Crystal  Space group  Theory  Formation energy per atom [eV atom⁻¹]  experiment
Pt2Al3  P-3m1, trigonal  PBE0  -1.17  formation enthalpy -475 kJ/mol (quoted from the de Boer and Pretorius compilations)